Computed values

- Ga2AlP3 (P3m1): PBEsol V/N 20.2 Å3/atom
- strontium cerium oxide (P3m1), +1.6% equibiaxial strain in (0001): PBE energy relative to the unstrained structure 5.067 meV/atom, avg. in-plane stress (+ = tension) 3.333 GPa
- ordered MoS1.5Se0.5 (P-6m2), ordered P-6m2 structure with 15% unlike-atom pairs: PBE+D3(BJ) relative energy vs. P3m1 ordering 2.307 meV/atom
- In2AlSb3 (C222): LDA V/N 32.0 Å3/atom
- FeNiCdZn (Pmm2), +1.2% equibiaxial strain in (001): PBE density of states N(E) averaged over approximately EF ± 0.2 eV 0.642 states/eV per atom, mean magnitude of the group velocity on the Fermi surface 3.365 10⁵ m/s, spin polarisation near the Fermi level -50.58 %, maximum site-projected spin moment 2.696 Bohr magnetons, energy relative to the unstrained structure 1.879 meV/atom, avg. in-plane stress (+ = tension) 1.875 GPa
- Sr2Mn2O5 (Pbam), FM ordering: LDA+U maximum site-projected spin moment 3.684 Bohr magnetons [expt.: Sr2Mn2O5 (Pbam): ordered moment 3.44 μB (for Mn, 20 K, neutron powder diffraction)]
- LuHf2Zr (Pmm2): LDA (VWN) density of states N(E) averaged over approximately EF ± 0.2 eV 0.785 states/eV per atom, mean magnitude of the group velocity on the Fermi surface 2.843 10⁵ m/s
- ordered Mo0.25W0.75Se1.5Te0.5, two-dimensional crystal: PBEsol calculated band gap Eg 1.36 eV
- Sr2BiNbO6 (I4/m): HSE06@PBE calculated Eg^dir 3.457 eV
- MnCo (P-6m2), +3% [0001] uniaxial strain: MEAM (force field) energy relative to the unstrained structure 5.806 meV/atom, tension-positive uniaxial stress 5.401 GPa
- orthorhombic ytterbium(II) hydride, -2% [100] uniaxial strain: PBEsol (remark: doubtful) tension-positive uniaxial stress -1.206 GPa
- MgCuO2 (P3m1), ordered P3m1 structure with 25% unlike-atom pairs: LDA (remark: doubtful) V/N 11.3 Å3/atom
- ordered NiGe0.25Si0.75 (Pm), +1.5% equibiaxial strain in (001): PBE V/N 12.8 Å3/atom
- HT-lithium cobalt dioxide, under uniaxial strain of +4.5% in the [0001] direction, other dimensions fixed: revPBE energy relative to the unstrained structure 10.14 meV/atom, tension-positive uniaxial stress 8.740 GPa
- iridium monosilicide (F-43m), at 12 GPa: PBEsol density of states N(E) averaged over approximately EF ± 0.2 eV 0.342 states/eV per atom, mean magnitude of the group velocity on the Fermi surface 8.972 10⁵ m/s
- wurtzite Si0.5Ge0.5 (P6_3mc): PBEsol incompressibility 81 GPa
- tetragonal SrZrO3 (I4/mcm), -3% uniaxial strain along [110]: PBE conduction-band effective mass 0.74 m_0
- Pb2BiTaO6 (P4/mmm): MACE-MPA-0 (machine-learned potential) V/N 15.6 Å3/atom
- ZnGe3O7 (C2): MACE-MPA-0+D3(BJ) (machine-learned potential) lowest zone-centre optic mode frequency (negative when imaginary) -43.75 cm⁻¹
- NiCu3 (I4/mmm): PBEsol density of states N(E) averaged over approximately EF ± 0.2 eV 0.478 states/eV per atom, mean magnitude of the group velocity on the Fermi surface 5.443 10⁵ m/s
- rocksalt cadmium(II) selenide: LDA mean magnitude of the group velocity on the Fermi surface 4.486 10⁵ m/s, Voigt–Reuss–Hill shear modulus 36.90 GPa, modulus of elasticity (Hill average) 95.99 GPa, elastic stiffness constant C11 155.1 GPa, elastic stiffness constant C12 42.97 GPa, elastic stiffness constant C44 27.72 GPa [expt.: CdSe (P63mc): shear modulus 15 GPa (polycrystal, 298 K), Young's modulus 42 GPa]
- ScSbO4 (I-4): SevenNet-l3i5+D3(BJ) (machine-learned potential) formation energy from the elements -2.02 eV atom⁻¹
- tetragonal SiS2 (I-42d): r²SCAN+D3(BJ) V/N 21.5 Å3/atom [expt.: volume 21.34 Å³/atom (diffraction)]
- rock-salt CsF (Fm-3m), +4.5% biaxial strain in the (001) plane: LDA static k value 14.2 [expt.: unstrained CsF (NaCl structure, Fm-3m): static permittivity 8.08 (300 K, 500 Hz to 20 MHz)]
- AgSn (P4/mmm): revPBE density of states N(E) averaged over approximately EF ± 0.2 eV 0.367 states/eV per atom, mean magnitude of the group velocity on the Fermi surface 11.80 10⁵ m/s
- Ag2CaNI (P4/mmm): PET-MAD-S 1.6 (machine-learned potential) lowest zone-centre optic mode frequency (negative when imaginary) 67.40 cm⁻¹
- InBP2 (R3m), -1% equibiaxial strain in (0001): LDA V/N 17.3 Å3/atom
- ScGe2SbTe5 (P3m1), at 0.5 GPa: rev-vdW-DF2 V/N 28.8 Å3/atom
- InGa3Al2N6 (Pm), +1% uniaxial strain along [010]: r2SCAN conduction-band effective mass 0.20 m_0
- HfPtSn (F-43m): PBE (remark: without LO-TO splitting) highest phonon wavenumber at q = 0 (without LO–TO splitting) 165 cm⁻¹
- B3 aluminium arsenide: GW (G₀W₀@PBE) calculated band gap Eg 2.06 eV [expt.: band gap 2.2 eV (0 K)]
- arsenic (Pm-3m): PBEsol (remark: doubtful) mean magnitude of the group velocity on the Fermi surface 16.76 10⁵ m/s, Voigt–Reuss–Hill shear modulus 37.20 GPa, modulus of elasticity (Hill average) 97.68 GPa, elastic stiffness constant C11 211.2 GPa, elastic stiffness constant C12 24.98 GPa, elastic stiffness constant C44 17.88 GPa [expt.: As (R-3m): Young's modulus 75.8 GPa]